Experiment gives bulk NbN (Fm-3m) a band gap of 0 eV (a metal, no gap). BLYP predicts that the (110) surface of NbN [I41md] (6.1 Å film) (remark: doubtful: the gap is so narrow that the bands may be crossed or inverted) has a calculated band gap of 0.14 eV.